| formula | space group | case | theory | remark | result | experimental value |
|---|---|---|---|---|---|---|
| Zn2GeSiN4 | I-42m | -1% uniaxial strain along [001] | PBEsol | without LO-TO splitting | top optical phonon 781 cm-1 | - |
| CdS | C2 | - | r2SCAN | doubtful: this method may have relaxed the cell to another structure than the given one | volume 21.8 Å³/atom | CdS (F-43m): volume 24.81 Å³/atom (diffraction) |
| N₄TiVZr₂ | I4/mmm | - | mBEEF | not the ground state; doubtful | theoretical band gap 0.00 eV | - |
| CN₃Nb₃Ta | P4mm | - | PBEsol | - | elastic constant C33 571.6 GPa; elastic constant C44 108.5 GPa; Poisson's ratio (Hill average) 0.287; longitudinal speed of sound in a polycrystal 7.399 km/s; transverse speed of sound in a polycrystal 4.045 km/s; elastic Debye temperature 610.7 K | - |
| N₆Ta₃TiV₂ | P6̄ | - | r2SCAN+SOC | - | volume 10.4 Å³/atom | - |
| In3Ga4SbAs6 | Cm | - | r2SCAN | - | volume 25.9 Å³/atom | - |
| CaCu₄In | F4̄3m | - | PET-OMAD-S (machine-learned potential) | - | shear modulus (Hill average) 43.08 GPa; Young's modulus (Hill average) 111.8 GPa; elastic constant C11 137.9 GPa; elastic constant C12 69.20 GPa; elastic constant C44 50.11 GPa; Poisson's ratio (Hill average) 0.298 | - |
| VTi2Se6 | R-3 | - | LDA | doubtful: it includes the strain energy of another functional's geometry | energy of formation -0.97 eV/atom | - |
| ScAgCd2 | Fm-3m | -0.8% biaxial strain in the (111) plane | HSE06 | - | density of states within about 0.2 eV of the Fermi level 0.389 states/eV per atom; mean Fermi velocity 6.681 10⁵ m/s; energy relative to the unstrained cell 1.376 meV/atom; mean in-plane stress, positive in tension -1.414 GPa | - |
| AgAsS₂Tl₂ | I4̄m2 | at 1 GPa | B1WC | doubtful: the k-mesh, or the interpolation on it, may be too coarse | theoretical band gap 0.27 eV | - |
| Hf2Au3Li | P4mm | on the lattice of Hf2Au3Cu | OFR2 | - | density of states within about 0.2 eV of the Fermi level 0.506 states/eV per atom | - |
| Al₂Ni₃Y | Cmmm | - | r2SCAN | - | phonon-limited resistivity at 300 K 15.7 μΩ cm | - |